We ran hybrid DFT (HSE06) on MgCr2O4 (Fd-3m) and found that its calculated E_g is 4.8 eV. When MgCr2O4 (Fd-3m) is measured, the optical gap is 1.95 eV (nanostructure, diffuse reflectance).
When Sr3Ba2Ge2N6 (No. 15) is calculated with hybrid DFT (HSE06), the calculated E_g is 2.4 eV.
We ran hybrid DFT (HSE06) on ThSb2O7 (No. 74) and found that its calculated E_g is 3.6 eV.
We ran hybrid DFT (HSE06) on Ag3B5O9 (No. 19) and found that its calculated E_g is 3.3 eV.
When SnRuMn (No. 129) is calculated with DFT (r2SCAN), the calculated E_g is 0.0 eV.
We ran r²SCAN+U on Cr2Sr3Si3O12 (No. 230) and found that its calculated E_g is 3.5 eV.
When Al4MgCaC4 (No. 10) is calculated with hybrid DFT (HSE06), the calculated E_g is 2.0 eV.
We ran hybrid DFT (HSE06) on NiCs2Te2 (No. 58) and found that its calculated E_g is 1.9 eV.
When Na3Co3Ge4O14 (Cm) is calculated with hybrid DFT (HSE06), the calculated E_g is 4.7 eV.
When ordered InSe0.5S0.5 (No. 9) is calculated with hybrid DFT (HSE06), the calculated E_g is 2.0 eV.
We ran G0W0 with spin-orbit coupling on Zn2SiS4 (No. 82) and found that its calculated E_g is 4.4 eV.
We ran DFT (r2SCAN) on B6C (No. 12) and found that its calculated E_g is 0.0 eV.
We ran DFT (r2SCAN) on Tc3V (No. 225) and found that its calculated E_g is 0.0 eV.
When Be11Zn2S12 (No. 119) is calculated with hybrid DFT (HSE06), the calculated E_g is 1.3 eV.
We ran TASK on Ti2SnO6 (Pbcn) and found that its calculated E_g is 3.5 eV.
When tellurium(IV) oxide (TeO2) (No. 225) is calculated with hybrid DFT (HSE06), the calculated E_g is 1.6 eV. In experiments on TeO2 (amorphous), the optical gap is 3.37 eV.
When LiBe2GaO4 (I-42m) is calculated with hybrid DFT (HSE06), the calculated E_g is 6.2 eV.
We ran hybrid DFT (HSE06) on Sr3Ca3SnGeS8 (R3m) and found that its calculated E_g is 1.6 eV.
When CaFe3NiP12 (R-3) is calculated with DFT (r2SCAN), the calculated E_g is 0.0 eV.
We ran DFT (r2SCAN) on La4NiOs7 (R-3m) and found that its calculated E_g is 0.0 eV.
When InMg2PSe2 (No. 156) is calculated with DD-r²SCANH with spin-orbit coupling, the calculated E_g is 2.6 eV.
We ran hybrid DFT (HSE06) on PtRh3Zr3YSb4 (No. 160) and found that its calculated E_g is 1.4 eV.
When Ti4HfB4C3 (No. 164) is calculated with DFT (r2SCAN), the calculated E_g is 0.0 eV.
When SnAg3Ge3SiP6 (No. 42) is calculated with hybrid DFT (HSE06), the calculated E_g is 0.6 eV.
We ran DD-r²SCANH with spin-orbit coupling on GaAl3O6 (R3) and found that its calculated E_g is 8.7 eV. Experimentally, GaAl3O6 (alloy, R-3c) has a band gap of 7.88 eV (film, XPS energy-loss onset).
We ran DFT (r2SCAN) on CuLuO2 (No. 166) and found that its calculated E_g is 2.8 eV.
When InAl2BiSb2 (Imm2) is calculated with hybrid DFT (HSE06), the calculated E_g is 0.8 eV.
We ran DFT (r2SCAN) on Ru4La5As2P2O6 (No. 139) and found that its calculated E_g is 0.0 eV.
We ran hybrid DFT (HSE06) on Mg2BN2Cl (No. 166) and found that its calculated E_g is 4.4 eV.
When CeSr2S4 (No. 55) is calculated with r²SCAN+rVV10, the calculated E_g is 1.4 eV.
We ran hybrid DFT (HSE06) on TlGaAl2As4 (I-42m) and found that its calculated E_g is 1.2 eV.
We ran hybrid DFT (HSE06) on TaTi6Gd9O28 (No. 1) and found that its calculated E_g is 4.5 eV.